We ran AM05 on Ca2YS3 (P-3m1, No. 164) and found that its calculated band gap is 0.00 eV.
We ran r2SCAN meta-GGA on B5P2AsBi2 (C2, No. 5) (pressure: 5 GPa) and found that its longest distance from Bi to its first shell of neighbours is 2.322 Å and its change in volume is -3.675 %.
We ran PET-OMAD-S (machine-learned potential) on SrYScTe4 (P2/m, No. 10) (+1.6% biaxial strain parallel to (001)) and found that its lowest optical phonon at the zone centre (negative if imaginary) is 45.52 cm⁻¹.
When Lu2C3N6 (R32) (+0.75% biaxial strain in the (10-10) plane) is calculated with PET-MAD-S 1.6 (machine-learned potential), the volume is 15.3 Å³ per atom. Experimentally, unstrained Lu2C3N6 (R32) has a volume of 15.16 Å³/atom (293 K, diffraction).
We ran DFT (PBEsol) on AcScSeO6 (P312, No. 149) and found that its elastic constant C13 is 87.22 GPa, its elastic constant C33 is 168.8 GPa, its elastic constant C44 is 58.09 GPa, its Poisson's ratio (Hill average) is 0.324, its longitudinal speed of sound in a polycrystal is 5.820 km/s and its transverse speed of sound in a polycrystal is 2.969 km/s.
We ran DFT (PBEsol) on ordered BaSe0.25Te0.75 (Pmmm, No. 47) (-1.6% biaxial strain parallel to (001)) and found that its static dielectric constant is 13.6.
When TiRu2RhAl2 (Cmmm, No. 65) is calculated with MACE-MPA-0 (machine-learned potential), the formation energy is -0.85 eV per atom.
We ran HSE12 on NaOsF6 (R-3m, No. 166) and found that its hole mass (harmonic mean over directions) is 4.662 m_e and its largest spin moment on one atom is 1.745 μB.
We ran HSE06 hybrid DFT on HgSc2Se2Te2 (C2, No. 5) (-1.5% biaxial strain parallel to (001)) and found that its calculated smallest direct gap is 1.996 eV.
We ran r2SCAN+SOC on HfTa3CN3 (P3m1, No. 156) and found that its volume is 10.9 Å³ per atom.
We ran DFT (PBEsol) on AgCuMgSnTe4 (I-4, No. 82) (-2% [001] uniaxial strain) (remark: without LO-TO splitting) and found that its highest zone-center phonon is 250 cm⁻¹.
When Al4BAs5 (R3m, No. 160) is calculated with r2SCAN meta-GGA (remark: without LO-TO splitting), the highest zone-center phonon is 632 cm⁻¹.
When Ru4Zn2AlGe (P4/mmm, No. 123) is calculated with DFT (PBEsol), the elastic constant C33 is 312.4 GPa, the elastic constant C44 is 135.5 GPa, the Poisson's ratio (Hill average) is 0.302, the longitudinal speed of sound in a polycrystal is 6.009 km/s, the transverse speed of sound in a polycrystal is 3.198 km/s and the elastic Debye temperature is 450.1 K.
We ran DFT (PBEsol) on NbPt2 (Immm) and found that its lattice constant a is 2.790 Å, its lattice constant b is 3.952 Å, its lattice constant c is 8.456 Å, its density is 17.20 g/cm³, its mean distance to the nearest neighbour is 2.785 Å and its mean distance from Pt to its 12 nearest neighbours is 2.803 Å. As measured, it has a = 2.801, b = 3.951, c = 8.459 Å (diffraction, on the paper's own axes).
When TaMn3Ge2C2 (P3m1, No. 156) is calculated with SevenNet-l3i5 (machine-learned potential) (remark: without LO-TO splitting), the highest zone-center phonon is 603 cm⁻¹.
When V3O4 (I4/mmm, No. 139) is calculated with N12 (remark: doubtful), the density of states within about 0.2 eV of the Fermi level is 0.817 states/eV per atom, the spin polarisation near the Fermi level is 30.90 % and the largest spin moment on one atom is 1.399 μB.
When ordered LaHf0.25Zr0.75Ge (C2/m, No. 12) is calculated with MACE-MPA-0 (machine-learned potential), the volume is 25.7 Å³ per atom.
When GdSH (P63/mmc, No. 194) is calculated with r2SCAN meta-GGA, the hole mass (harmonic mean over directions) is 0.205 m_e, the shear modulus (Hill average) is 70.21 GPa, the Young's modulus (Hill average) is 168.3 GPa, the elastic constant C11 is 195.8 GPa, the elastic constant C12 is 51.40 GPa and the elastic constant C13 is 43.18 GPa.
We ran r2SCAN+D4 on In3Al2N2P3 (R3m, No. 160) (+2.4% [1-100] uniaxial strain) and found that its volume is 19.3 Å³ per atom.
When TiCoAgCu (F-43m) is calculated with MACE-MPA-0 (machine-learned potential) (remark: without LO-TO splitting), the highest zone-center phonon is 217 cm⁻¹.
We ran HSE06 hybrid DFT on rock-salt scandium monosulfide (+2.4% [110] uniaxial strain) and found that its lowest optical phonon at the zone centre (negative if imaginary) is 317.2 cm⁻¹.
When Tl2ZrCl4IBr (Cm, No. 8) is calculated with r2SCAN meta-GGA, the lattice constant a is 13.17 Å, the lattice constant b is 7.182 Å, the lattice constant c is 7.343 Å, the density is 4.867 g/cm³, the mean distance to the nearest neighbour is 2.727 Å and the β of the conventional cell is 123.5 °.
When rock-salt indium phosphide (-2.25% [111] uniaxial strain) is calculated with r2SCAN meta-GGA, the volume is 20.6 Å³ per atom. In experiments on unstrained InP (F-43m), the volume is 25.41 Å³/atom (diffraction).
We ran DFT-LDA on RbCuS (P63/mmc, No. 194) and found that its elastic Debye temperature is 305.3 K.
When CoMoCu (P4/nmm) is calculated with TM (remark: doubtful: the cell isn't fully relaxed), the formation energy is 0.19 eV per atom.
We ran r2SCAN+D3(BJ) on ScGaTe3 (Cmc21, No. 36) and found that its formation energy is -0.91 eV per atom.
When RbAg2YCl6 (R-3, No. 148) is calculated with DFT (PBEsol), the elastic constant C33 is 20.13 GPa, the elastic constant C44 is 4.27 GPa, the Poisson's ratio (Hill average) is 0.342, the longitudinal speed of sound in a polycrystal is 2.564 km/s, the transverse speed of sound in a polycrystal is 1.255 km/s and the elastic Debye temperature is 134.6 K.
We ran DD-RSH-CAM on ordered Mg2Si0.5Ge0.5O4 (P3m1, No. 156) and found that its calculated band gap is 8.35 eV.
When YAuGa (P63/mmc, No. 194) is calculated with HSEsol (remark: without LO-TO splitting), the highest zone-center phonon is 210 cm⁻¹.
We ran HSE06 hybrid DFT on pyrite-type platinum pernitride and found that its calculated band gap is 2.67 eV.
When zinc telluride (ZnTe) (P3m1, No. 156) is calculated with PET-OMat-S+D3(BJ) (machine-learned potential), the volume is 28.2 Å³ per atom. When ZnTe (F-43m) is measured, the volume is 28.08 Å³/atom (diffraction).
We ran PET-MAD-S 1.6 (machine-learned potential) on Ba2In3Ge (R-3m, No. 166) (remark: without LO-TO splitting) and found that its highest zone-center phonon is 147 cm⁻¹.